At the HSE06@PBE level, InF3 (R-3c) shows a calculated largest spacing between adjacent energy levels near the Fermi level of 6.102 eV and a calculated HOMO-LUMO energy gap ΔEHL of 6.102 eV. Measurements on InF3 (R-3c) find a band gap of 8.2 eV.
According to hybrid DFT (HSE06), Cs₂CuF₆ (Fm3̄m, cubic) has a largest on-site spin moment of 0.677 μ_B.
At the PBE+D3(BJ) level, a neutral vanadium vacancy (Vac_V) in Se₂V (P3̄m1, trigonal) (simulation box of 24 atoms) shows an average outward breathing displacement of the defect's nearest neighbours of -0.078 Å and a largest atomic shift in the host crystal of 0.087 Å.
According to hybrid DFT (HSE06), a sheet of PdPtTa4S4Se8 (remark: doubtful: the step to a band edge, which was taken from another method's bands, may not hold here) has a VBM depth below vacuum of 5.46 eV.
According to DFT-PBE, the Cs₂Rb₂S₃Se₃ (010) surface (Cm, monoclinic) (8.0-Å-thick slab) has a surface formation energy of 0.17 J m⁻².
At the DFT-PBEsol level, neutral antisite La on the Pd sublattice (La_Pd) in CuLa₂PdSb₄ (P4̄m2, tetragonal) (relative to the pure elements, supercell of 32 atoms) shows a defect formation energy of 1.36 eV.
At the MACE-MPA-0 (machine-learned potential) level, the As₂CdO₆ (112̄0) surface (P3̄1m, trigonal) (7.3-Å-thick slab) shows a surface formation energy of 0.90 J m⁻².
At the r²SCAN+rVV10 level, the CHf₂N₂Zr (101̄0) surface (P3̄m1, trigonal) (5.6-Å-thick slab) (remark: doubtful: it includes the strain energy of another functional's geometry) shows a surface formation energy of 3.16 J m⁻².
At the DFT (LDA) level, a two-dimensional crystal of HfS₂Se₂Sn (Pm, monoclinic) (1-layer slab) shows a ΔHf of -0.87 eV per atom.
According to PBEsol+D3(BJ), Ge substituting for In (site 3 of 3) in In3AlO6 (R3) (16.7% Ge) (remark: doubtful) has a cell spin magnetic moment of 0.092 μ_B and a largest on-site spin moment of 0.034 μ_B.
According to hybrid DFT (HSE06), a two-dimensional crystal of Sb₂Se₂SnTe₂ (R3m, rhombohedral) (1-layer slab) has a calculated energy gap of 0.62 eV.
According to SevenNet-l3i5+D3(BJ) (machine-learned potential), a neutral As vacancy (V_As) (site 1 of 5) in As₅Ga₄In₂Sb (P3m1, trigonal) (relative to the pure elements, supercell of 36 atoms) has a defect formation energy of 2.72 eV.
At the DFT-PBE level, the IrSi₂Ti (010) surface (Pmc2₁, orthorhombic) (9.3-Å-thick slab) shows an E_vac − EF of 4.73 eV.
According to PW91, NiW (P4/mmm, tetragonal) has a calculated energy gap of 0.00 eV.
At the AM05 level, the diamond-cubic Ge (110) surface (H-capped slab of thickness 10.2 Å) shows a conduction band minimum below the vacuum level of 3.53 eV.
At the PBE+D3(BJ) level, a two-dimensional crystal of Te₂W (Pmn2₁, orthorhombic) (1-layer slab) shows a ΔHf of 0.05 eV per atom.
At the DFT (r2SCAN) level, AlAsInP (Pm, monoclinic) (remark: doubtful: it includes the strain energy of another functional's geometry) shows an excess enthalpy over a mechanical mixture of R3m In₂PAs and R3m Al₂PAs of 13.57 meV/atom.
According to DFT (LDA), zinc-blende NSc has a calculated energy gap of 2.31 eV. Measurements on NSc (rock salt, Fm-3m) find a band gap of 1.2 eV (ARPES).
At the BLYP level, a neutral Cr vacancy in CrN (I4/mmm) (32-atom cell, Cr-rich) (remark: doubtful: it includes the strain energy of another functional's geometry) shows a defect formation energy of 0.20 eV.
At the PW91 level, a (0001) slab of Ag (with a thickness of about 14 Å) shows an E_vac − EF of 4.47 eV.
According to HSE06@PBE, O₂Si (Pna2₁, orthorhombic) has a calculated largest spacing between adjacent energy levels near the Fermi level of 7.428 eV and a calculated HOMO-LUMO energy gap ΔEHL of 7.428 eV. Experimentally, O2Si (α-quartz, P3121) has a band gap of 8.9 eV.
According to PBE+rVV10L, Si-site As (As_Si) (site 3 of 10) in Ge₂Si₅ (R3m, rhombohedral) (on 1 of 30 sublattice sites) (remark: doubtful: it includes the strain energy of another functional's geometry) has an energy of substitution of 0.63 eV.
At the hybrid DFT (HSE06) level, Al₃B₄Ga₂N₁₂Sc₃ (P3, trigonal) shows a calculated energy gap of 3.10 eV.
According to DFT-PBEsol, the FeMnV₂ (110) surface (P4/mmm, tetragonal) (6.0-Å-thick slab) (remark: doubtful) has a DOS within ~0.2 eV of EF of 0.979 states/eV per atom, a spin polarization near EF of -30.28 % and a largest on-site spin moment of 1.147 μ_B.